DFT results

compound  symmetry  system  method  remark  result  lab value
Zn2Ga3AlO8  R-3m  -  SevenNet-l3i5 (machine-learned potential)  -  single-crystal elastic constant C44 66.72 GPa; Poisson's ratio (Hill) 0.308; v$_{L}$ (polycrystal) 7.020 km s⁻¹; polycrystalline shear wave velocity 3.695 km s⁻¹; Debye temperature (elastic) 561.1 K  -
ScPS  P4/nmm  on the lattice of ScAsS  r2SCAN  -  average nearest-neighbor distance 2.661 angstrom; mean distance between the phosphorus site and the 4 closest atoms 2.593 angstrom  -
MnP-type WP  Pnma  -  MACE-MPA-0 (machine-learned potential)  -  atomic volume 14.6 Å³ per atom  volume = 14.39 Å³/atom (diffraction)
SnPt$_{2}$S$_{2}$Se$_{4}$  C2/m  -  r2SCAN+D3(BJ)  -  cell parameter a 12.95 angstrom; unit cell dimension b 3.707 angstrom; cell parameter along the c axis 8.431 angstrom; theoretical density 7.438 g/cm^3; average nearest-neighbor distance 2.464 angstrom; β angle of the conventional unit cell 101.4 °  -
Hf$_{3}$ZrIn$_{2}$C$_{2}$  P3m1  -  BLYP  -  DOS within ~0.2 eV of E$_{F}$ 0.281 states/eV per atom  -
WMnO4  P-1  -  r2SCAN  not the ground state; doubtful: two programs disagree under PBEsol  highest spin moment of any atom 4.286 μ_B  WMnO4 (P2/c): ordered moment = 4.42 μB (for Mn)
BaMgAg  I4/mmm  -  PET-MAD-S 1.6 (machine-learned potential)  -  Voigt–Reuss–Hill shear modulus 12.35 GPa; E$_{Hill}$ 32.12 GPa; single-crystal elastic constant C11 42.57 GPa; single-crystal elastic constant C12 20.56 GPa; single-crystal elastic constant C13 21.79 GPa; single-crystal elastic constant C33 31.10 GPa  -
Si2GeC  Cm  -  GFN1-xTB (tight binding)  -  atomic volume 16.1 Å³ per atom  -
Hg$_{4}$S$_{2}$SeTe  C2/m  -  r2SCAN  -  atomic volume 23.6 Å³ per atom  -
omega-Ti  -  +2.4% uniaxial strain along [1-100]  spline MEAM (force field)  -  frequency of the lowest Γ-point optical mode (negative values denote imaginary frequencies) 129.3 cm^-1  -
Pb$_{6}$CdSe$_{7}$  I4/mmm  -  PBE0+SOC  -  calculated energy band gap 1.03 eV  -
Al$_{5}$N$_{3}$P$_{2}$  R3m  -  TM  doubtful: it includes the strain energy of another functional's geometry  E$_{form}$ -0.75 eV atom⁻¹  -
WTi$_{2}$TaC$_{4}$  R3m  -  optB88-vdW  doubtful: it includes the strain energy of another functional's geometry  E$_{form}$ -0.66 eV atom⁻¹  -
LiYSn2  I4/mmm  -  HSE06  -  E$_{form}$ -0.56 eV atom⁻¹  -
MgZn$_{2}$Se$_{3}$  P$\bar{4}$m2  -  r2SCAN  -  frequency of the lowest Γ-point optical mode (negative values denote imaginary frequencies) 44.24 cm^-1; direction-averaged lattice contribution to the thermal conductivity at 300 K 12.56 W/(m·K); κ$_{L}$ (⊥ c, 300 K) 14.10 W/(m·K); c-axis component of the lattice thermal conductivity tensor at 300 K 9.472 W/(m·K); κ$_{l}$,avg (300 K, no isotope scattering) 13.24 W/(m·K)  MgZn2Se3 (alloy, P63mc): thermal conductivity = 2.287 W/(m K) (295 K, photopyroelectric calorimetry)
InGa$_{2}$Al$_{3}$Sb$_{6}$  P3m1  -  r2SCAN  -  hole effective mass m$_{h}$* harmonically averaged over directions 0.149 m_e  -
Cd5SSeTe3  R3m  -  Stillinger-Weber (force field)  -  atomic volume 30.7 Å³ per atom  -
TiSe$_{3}$  P2$_{1}$/m  -  GFN1-xTB (tight binding)  doubtful  atomic volume 18.6 Å³ per atom  -
MgCdHgTe3  Cm  -  PBEsol  without LO-TO splitting  maximum zone-center phonon frequency (no LO-TO splitting) 247 cm^-1  -
alpha-MgSO$_{4}$  -  at 7.5 GPa  PBEsol  -  Voigt–Reuss–Hill shear modulus 63.60 GPa; E$_{Hill}$ 159.2 GPa; Poisson's ratio (Hill) 0.252; v$_{L}$ (polycrystal) 7.652 km s⁻¹; polycrystalline shear wave velocity 4.407 km s⁻¹  -
IrPtCu$_{2}$Al$_{4}$  P3m1  -  AM05  -  calculated energy band gap 0.00 eV  -
TiO$_{2}$-B  -  -  HSE06  doubtful: it includes the strain energy of another functional's geometry  E$_{form}$ -3.22 eV atom⁻¹  TiO2 (phase not stated): formation enthalpy = -944.7 kJ/mol (298 K)
Li$_{2}$AgPSe$_{4}$  I$\bar{4}$2m  -  r2SCAN  doubtful  electron band mass 0.51 m_e  -
Sr$_{2}$IrSnN$_{2}$  Pmmm  -  PBEsol  -  frequency of the lowest Γ-point optical mode (negative values denote imaginary frequencies) -31.24 cm^-1  -